crystal & space group & system & lab value & functional & remark & result \\
\hline
β-tin-type indium antimonide & I$\bar{4}$m2, #119 & +1.6% biaxial strain in the (001) plane, other dimensions held & - & PET-MAD-S 1.6 (machine-learned potential) & - & strain-induced change in total energy 5.569 meV per atom; average in-plane stress (tensile positive) 1.946 GPa \\
gallium(II) sulfide (GaS) & - & isolated sheet, on the lattice of GaSe & - & r2SCAN+D3(BJ) & - & lowest ω$_{opt}$(Γ) (< 0 if imaginary) 72.01 1/cm \\
Co3Pt3Al2 & Fmmm & spins ferromagnetic & - & DFT (PBEsol) & - & a-axis length 7.162 angstrom; unit-cell parameter b 7.483 angstrom; unit-cell parameter c 7.738 angstrom; mass density 13.07 g/cm3; ⟨d$_{NN}$⟩ 2.589 angstrom \\
Mg2 S1 Te1 & R3m, #160 & - & - & DFT (PBEsol) & - & mass density 3.140 g/cm3; ⟨d$_{NN}$⟩ 2.535 angstrom; a-axis length 4.256 angstrom; unit-cell parameter c 21.07 angstrom; average distance from the Mg site to its 4 nearest neighbors 2.623 angstrom \\
wurtzite SiGe & P63mc & - & - & DFT (PBEsol) & - & bulk elastic modulus 81 GPa \\
TaNbC2 & R-3m & +3% uniaxial strain along [11-20], other dimensions held & - & DFT (PBEsol) & - & ⟨d$_{NN}$⟩ 2.218 angstrom; d$_{min}$(Nb–first shell) 2.233 angstrom; maximum first-shell Nb–neighbour separation r$_{max}$ 2.267 angstrom \\
Ag3 Cd2 Eu1 & Cmmm, #65 & on the lattice of EuAg3Au2 & - & LDA (VWN) & doubtful & D(E) averaged from about 0.2 eV below to about 0.2 eV above E$_{F}$ 0.805 states/eV per atom; spin polarisation near the Fermi level 45.12 % \\
Fe2 Pd3 Pt3 & P$\bar{4}$m2, #115 & - & - & r2SCAN meta-GGA & - & net magnetization 1.18 Bohr magnetons per atom \\
Ge2 Pd3 Pt1 Si2 & Pm, #6 & - & - & DFT (PBEsol) & - & d$_{min}$(Ge–first shell) 2.477 angstrom; maximum first-shell Ge–neighbour separation r$_{max}$ 2.895 angstrom \\
layered perovskite Sr2RuO4 & I4/mmm & -1.6% biaxial strain in the (001) plane & unstrained Sr2RuO4 (K2NiF4 type, I4/mmm): a = 3.87, c = 12.74 Å, density = 5.911 g/cm³ & DFT (PBE) & - & a-axis length 3.820 angstrom; unit-cell parameter c 13.05 angstrom; mass density 5.935 g/cm3; ⟨d$_{NN}$⟩ 2.129 angstrom; d$_{min}$(Ru–first shell) 1.910 angstrom; maximum first-shell Ru–neighbour separation r$_{max}$ 2.116 angstrom \\
FeSi-type ruthenium monosilicide & - & - & - & PET-OMat-S (machine-learned potential) & - & average volume per atom 13.3 Å³ per atom \\
RuMo2Si6 & P-3m1 & at 3 GPa & - & DFT (PBEsol) & - & average volume per atom 14.9 Å³ per atom \\
rhombohedral bismuth telluride & R$\bar{3}$m, #166 & - & volume = 33.87 Å³/atom (diffraction) & r2SCAN+D3(BJ) & - & average volume per atom 35.0 Å³ per atom \\
F4 Sr1 Zn1 & Cmc2$_{1}$, #36 & on the lattice of BaZnF4 & - & DFT (PBEsol) & - & calculated minimum direct band gap 4.404 eV \\
As2 B1 In1 & P$\bar{4}$m2, #115 & - & - & DFT (PBEsol) & - & C$_{33}$ 155.0 GPa; C$_{44}$ 53.79 GPa; Poisson's ratio (Voigt–Reuss–Hill average) 0.278; H$_{V}$ (empirical estimate) 6.506 GPa; isotropic aggregate V$_{P}$ 4.958 km/s; polycrystalline transverse sound velocity 2.750 km/s \\
Fe3 Ni5 & Pmm2, #25 & +1% biaxial strain in the (001) plane & - & DFT-LDA & - & net magnetization 1.36 Bohr magnetons per atom \\
In1 N3 Sc1 Y1 & P$\bar{3}$m1, #164 & - & - & DFT (PBE) & - & mass density 6.146 g/cm3; ⟨d$_{NN}$⟩ 2.346 angstrom; a-axis length 3.347 angstrom; unit-cell parameter c 16.19 angstrom; average distance from the Y site to its 6 nearest neighbors 2.390 angstrom \\
LiYPCl & R3m & +2.25% biaxial strain in the (0001) plane & - & PBE+D3(BJ) & - & average volume per atom 21.9 Å³ per atom \\
fcc gold & - & - & volume = 16.88 Å³/atom (293 K, diffraction) & DFT-LDA & - & average volume per atom 16.9 Å³ per atom \\
Ba1 O6 Sn1 Zr2 & P4/mmm, #123 & - & - & SevenNet-0 (machine-learned potential) & - & average volume per atom 15.1 Å³ per atom \\
Ga1 In1 P1 Sb1 & Pmm2, #25 & - & - & DFT (PBEsol) & - & formation energy -0.12 eV per atom \\
Ge3 N8 Sn3 & R$\bar{3}$m, #166 & +1.5% biaxial strain in the (0001) plane & - & SevenNet-0 (machine-learned potential) & - & strain-induced change in total energy 5.825 meV per atom; average in-plane stress (tensile positive) 5.043 GPa \\
As4 Ge1 Rb2 Zn3 & C222, #21 & - & - & DFT (PBEsol) & - & average volume per atom 24.1 Å³ per atom \\
diiron nitride (Fe$_{2}$N) & P$\bar{3}$1m, #162 & - & Fe2N (orthorhombic, Pbcn): formation enthalpy = -3.8 kJ/mol (298 K) & SevenNet-0 (machine-learned potential) & - & formation energy -0.13 eV per atom \\